Computed values

## rhombohedral GaF3 (space group R-3c, #167)
r2SCAN meta-GGA results
remark: doubtful: two programs disagree under PBEsol
hole mass (harmonic mean over directions): 4.589 m_e

## tetragonal LaBiAl2O6 (space group P4/nbm, #125)
PBE+D3 results
remark: doubtful: it includes the strain energy of another functional's geometry
energy of formation: -2.73 eV/atom

## rock-salt CdTe (space group Fm-3m, #225), +1% (001) biaxial strain
DFT-LDA results
theoretical band gap: 0.00 eV
observed: unstrained CdTe (cubic, F-43m): band gap 1.44 eV (direct)

## Cd2FeClBr5 (space group P3m1), on the lattice of Mg2FeClBr5
DFT-LDA results
density of states within about 0.2 eV of the Fermi level: 0.432 states/eV per atom
spin polarisation near the Fermi level: -100 %
largest spin moment on one atom: 3.478 μB

## tetragonal NiCu4Zn5 (space group P4/mmm, #123), +1.6% (001) biaxial strain
DFT (PBE) results
remark: doubtful
energy relative to the unstrained cell: 1.426 meV/atom

## tetragonal Na5Cd2As3 (space group I4/mmm, #139)
r2SCAN meta-GGA results
volume: 23.4 Å³/atom

## tetragonal Pb2ZrSnO6 (space group P4mm, #99)
DFT (PBEsol) results
lowest optical phonon at the zone centre (negative if imaginary): -77.38 cm⁻¹
mean electronic relative permittivity: 6.083
long-wavelength refractive index (mean over directions): 2.466
birefringence (extraordinary less ordinary index): -0.086

## trigonal TiNb2N3 (space group P-3m1, #164)
DFT (PBEsol) results
density of states within about 0.4 eV of the Fermi level: 0.453 states/eV per atom

## NbGa3 (space group I4/mmm)
DFT-LDA results
density of states within about 0.2 eV of the Fermi level: 0.153 states/eV per atom
mean Fermi velocity: 3.621 10⁵ m/s

## trigonal PbMg2Se3 (space group P-3m1, #164)
DFT (PBE) results
volume: 23.8 Å³/atom

## B2 TiRu (space group Pm-3m)
DFT-LDA results
density of states within about 0.2 eV of the Fermi level: 0.275 states/eV per atom
mean Fermi velocity: 6.863 10⁵ m/s
Drude plasma energy (mean over directions): 5.202 eV
resistivity times mean free path, ρλ (mean over directions): 13.54 10⁻¹⁶ Ω m²

## FeCo2Au4 (space group R-3m)
EAM (force field) results
elastic constant C44: 38.92 GPa

## cubic Fe3AlH (space group Pm-3m, #221)
LAK results
density of states within about 0.2 eV of the Fermi level: 0.294 states/eV per atom
spin polarisation near the Fermi level: -8.48 %
largest spin moment on one atom: 2.797 μB

## A15 V3Ga
RPBE results
density of states within about 0.2 eV of the Fermi level: 1.876 states/eV per atom

## cubic ZrVCl6 (space group Fm-3m, #225)
SevenNet-0 (machine-learned potential) results
remark: not the ground state
energy of formation: -1.52 eV/atom

## rhombohedral NiPSe3 (space group R3, #146), -1.5% (0001) biaxial strain
TASK results
largest spin moment on one atom: 1.373 μB

## WNbSe2Te2 (space group P3m1)
PBE+D3(BJ) results
energy of formation: -0.45 eV/atom

## monoclinic GaAl3AsSb3 (space group Cm, #8), +1% (100) biaxial strain
DFT (PBEsol) results
hole mass (harmonic mean over directions): 0.111 m_e
energy relative to the unstrained cell: 2.005 meV/atom
mean in-plane stress, positive in tension: 1.184 GPa

## orthorhombic Ga4PAs3 (space group Amm2, #38), -3% (001) biaxial strain
GFN1-xTB (tight binding) results
volume: 22.9 Å³/atom

## monoclinic CuInSn (space group Cm, #8)
DFT-LDA results
volume: 20.4 Å³/atom

## HgIn2S4 (space group I-4), at 2 GPa
DFT (PBEsol) results
lattice constant a: 5.528 Å
lattice constant c: 10.90 Å
density: 5.566 g/cm³
mean distance to the nearest neighbour: 2.468 Å
mean distance from the In site to its 4 nearest neighbours: 2.461 Å
observed: HgIn2S4 (spinel, Fd-3m) at ambient pressure: density 5.815 g/cm³ (X-ray density)

## tetragonal CdMgO2 (space group P4/nmm, #129)
r2SCAN+rVV10 results
energy of formation: -1.66 eV/atom

## ZrNBr, nanosheet, biaxially strained in plane by -1%
r2SCAN+rVV10 results
electron affinity: 4.22 eV

## CaNb2O6 (space group P42/mnm), -1.2% biaxial strain in the (001) plane
PET-OMAD-S (machine-learned potential) results
volume: 12.3 Å³/atom
observed: unstrained CaNb2O6 (Pbcn): volume 12.41 Å³/atom (diffraction)